First-principles data

Compound, Space group, Case, Theory, Remark, Result, lab value
Pt2PdSn6, P-3m1, "(10-10) surface, film thickness 15.7 Å", DFT-PBEsol, -, vacuum work function 4.4 eV, -
Ti2TeSe6, -, two-dimensional structure, HISS, -, EA 4.9 eV, -
Tl2HgSiSe4, I-42m, "neutral point defect H(i), 32-atom simulation cell, with respect to the elemental phases", DFT (LDA), doubtful: it includes the strain energy of another functional's geometry, energy of formation 0.7 eV, -
CoNiAg14, Cmmm, -, PET-OMat-S (machine-learned potential), -, "G_VRH 25.99 GPa; Young's modulus (Voigt–Reuss–Hill average) 71.54 GPa; highest zone-center phonon frequency of the computed cell 186.7 cm^-1; energy of mixing ΔE_mix (reference states: NiAg7 and CoAg7, both in space group I4/mmm) 1.104 meV per atom; ν (Hill average) 0.376; longitudinal sound speed in the polycrystalline material 3.628 km s⁻¹", -
CdSnS2, P4/mmm, -, DFT (LDA), -, electronic density of states near the Fermi level (within about 0.4 eV) 0.174 states/eV per atom, -
LiFeSi2O6, C2/c, -, SevenNet-0 (machine-learned potential), not the ground state, volume per atom 11 Å3/atom, volume 10.39 Å³/atom (diffraction)
Hf3ZrSe3Te5, P3m1, -, r²SCAN+D3(BJ), -, electronic density of states near the Fermi level (within about 0.4 eV) 0.159 states/eV per atom, -
BaMg2AuAg, I4mm, "point defect Sr(Ba), 1 of 5 replaced", rev-vdW-DF2, doubtful: it includes the strain energy of another functional's geometry, energy of substitution 0.0 eV, -
IrPt2S6, C2/m, -, MS1, -, electronic density of states near the Fermi level (within about 0.2 eV) 0.428 states/eV per atom, -
Zr3Cr2N5, C2/m, "(100) surface, 13.1 Å film", DFT-HSE06, -, net magnetic moment μ 0.6 μ_B/atom, -
Ti2NbVO8, Imm2, -, DFT-PBEsol, -, softest optical mode frequency at q = 0 (negative if unstable) 44.66 cm^-1, -
Sc2In2S, R-3m, "(11-20) surface, 8.7 Å film", DFT-HSE06, -, vacuum work function 3.1 eV, -
ScTlGeCl6, P312, "(11-20) surface, film thickness 13.4 Å", DFT-HSE06, -, nearest-neighbor distance averaged over all atoms 2.493 Å; slab thickness between the outermost nuclei 12.83 Å; closest atom–atom distance 2.299 Å, -
MgCu5, C2/m, "(100) surface, film thickness 7.8 Å", WC, -, vacuum work function 4.3 eV, -
Hg3Zn2Te5, Imm2, "(100) surface, film thickness 8.9 Å", HSE12, -, calculated band gap 1.9 eV, -
HfZr2TiS8, P3m1, "vanadium incorporated on the titanium sublattice, 1 of 4 replaced", HSE06+D3(BJ), -, calculated largest spacing between adjacent energy levels near the Fermi level 0.841 eV; calculated highest occupied to lowest unoccupied eigenvalue gap 0.841 eV; net spin magnetization integrated over the cell 1 Bohr magnetons; maximum local spin moment 1.213 Bohr magnetons, -